DFT results

[B3LYP] AgNbO3 (space group Pbcm): calculated E_gap = 3.83 eV; vs experiment: optical gap = 2.8 eV (roughly, at an unstated temperature, by optical absorption, on a polycrystal)
[PBEsol with its own U and V] marcasite-type RuAs2 (space group Pnnm), on the r2SCAN structure: calculated E_gap = 0.39 eV; vs experiment: optical gap = 0.8 eV (300 K, direct, approximate)
[vdW-DF2] pyrite-type manganese diselenide: calculated E_gap = 0.23 eV
[HSE06+D3] BaB6 (barium hexaboride) (space group Pm-3m): calculated E_gap = 0.31 eV